Compound & Space group & Case & Theory & Remark & Result & experiment \\
\hline
HfPtAg intermetallic & I4mm & - & DFT (r2SCAN) & - & bulk modulus B 163 GPa & - \\
Cr & Im-3m & - & DFT (r2SCAN) & - & bulk modulus B 285 GPa & bulk modulus 161.87 GPa (cubic, 298 K) \\
barium zinc germanide Ba$_{2}$ZnGe & Fm$\bar{3}$m & - & MS1 & - & average volume per atom 33.4 Å³/atom & - \\
indium aluminum nitride InAl$_{6}$N$_{7}$ & R3m & under uniaxial strain of +1% in the [0001] direction & DFT (PBEsol) & doubtful & ε$_{s}$ 9.4 & - \\
weberite-type La$_{3}$TaO$_{7}$ & - & under uniaxial strain of +0.5% in the [100] direction & DFT (r2SCAN) & - & maximum first-shell Ta–neighbour separation r$_{max}$ 1.999 Å; mean transverse strain ε$_{trans}$ -0.197 % & - \\
ordered Zr$_{0.5}$Hf$_{0.5}$N & Pmmn & - & DFT (PBEsol) & - & Debye temperature derived from elastic moduli 582.9 K & - \\
LuSb2O4Cl & P4/mmm & - & PET-OMat-S+D3(BJ) (machine-learned potential) & - & elastic modulus C$_{44}$ 29.89 GPa; isotropic Poisson ratio (VRH) 0.258; longitudinal sound velocity v$_{l}$ (polycrystalline) 4.547 km/s; polycrystalline shear wave velocity 2.595 km/s; Debye temperature derived from elastic moduli 348.1 K & - \\
tantalum tungsten arsenide TaWAs$_{2}$ & Imm2 & in the unit cell of TaNbAs$_{2}$ & DFT (r2SCAN) & - & average DOS within approximately ±0.2 eV of the Fermi level 0.362 states/eV per atom; ⟨v$_{F}$⟩ 4.823 10⁵ m/s & - \\
AcCuSeO6 & P312 & - & DFT (PBEsol) & doubtful: two programs disagree under PBEsol & largest local spin magnetic moment μ$_{spin}$ 0.908 μ_B & - \\
NbVW intermetallic & P$\bar{3}$m1 & - & PET-MAD-S 1.6 (machine-learned potential) & - & elastic modulus C$_{44}$ 47.82 GPa; max. Γ phonon freq. (computed cell) 248.1 cm-1; excess enthalpy over a mechanical mixture of P$\bar{3}$m1 V$_{2}$W and P$\bar{3}$m1 Nb$_{2}$W 17.44 meV/atom; isotropic Poisson ratio (VRH) 0.373; longitudinal sound velocity v$_{l}$ (polycrystalline) 4.486 km/s; polycrystalline shear wave velocity 2.018 km/s & - \\
ellisite (Tl$_{3}$AsS$_{3}$) & R3m & in the unit cell of Tl$_{3}$SbS$_{3}$ & optB88-vdW & - & calculated energy band gap 1.26 eV & - \\
TiWCu & I4mm & on the lattice of TiWAl & hybrid DFT (HSE06) & - & calculated energy band gap 0.00 eV & - \\
ordered In$_{0.75}$Al$_{0.25}$P$_{0.75}$Sb$_{0.25}$ & R3m & - & DFT (PBEsol) & without LO-TO splitting & maximum zone-center phonon frequency (no LO-TO splitting) 374 cm-1 & - \\
trigonal selenium & - & - & r2SCAN+D3(BJ) & doubtful: two programs disagree under rev-vdW-DF2 & calculated energy band gap 1.11 eV & band gap 1.74 eV \\
La6As2Se3S & C2 & on the lattice of La6P2Se3S & DFT (r2SCAN) & - & avg. NN distance r$_{NN}$ 2.994 Å; mean bond length between the As site and its 6 nearest neighbours 3.011 Å & - \\
BeZnGeSiAs$_{4}$ & I$\bar{4}$ & - & hybrid DFT (HSE06) & - & calculated energy band gap 1.37 eV & - \\
BaRh2Sn2 & I4/mmm & - & DFT (r2SCAN) & without LO-TO splitting & maximum zone-center phonon frequency (no LO-TO splitting) 219 cm-1 & - \\
Nb3MoRu2 & P4/mmm & - & PET-OMat-S (machine-learned potential) & without LO-TO splitting & maximum zone-center phonon frequency (no LO-TO splitting) 238 cm-1 & - \\
ordered Sc$_{0.25}$Ga$_{0.25}$Al$_{0.5}$N & P$\bar{4}$2m & under uniaxial strain of -4.5% in the [001] direction & DD-r2SCANH & - & calculated minimum direct energy gap 5.150 eV & - \\
polonium dioxide & Fm$\bar{3}$m & - & DFT (PBEsol) & without LO-TO splitting & maximum zone-center phonon frequency (no LO-TO splitting) 454 cm-1 & - \\
strontium lanthanum fluoride SrLa$_{2}$F$_{8}$ & C2/m & - & DFT (r2SCAN) & - & average high-frequency dielectric constant 2.478; n$_{avg}$ (long-wavelength limit, mean over directions) 1.574 & - \\
NaCuAsO$_{4}$ & I$\bar{4}$ & - & DFT (r2SCAN) & - & total magnetic moment per atom 0.14 μB/atom & - \\
L12 MnNi3 & Pm-3m & +0.8% biaxial strain in the (001) plane & HSE12s & doubtful: the cell isn't fully relaxed & average volume per atom 12.5 Å³/atom & unstrained MnNi3 (Pm-3m): volume 11.60 Å³/atom (diffraction) \\
ordered LuInSe$_{2.5}$S$_{0.5}$ & Cm & - & r2SCAN+D3(BJ) & - & average volume per atom 27.3 Å³/atom & - \\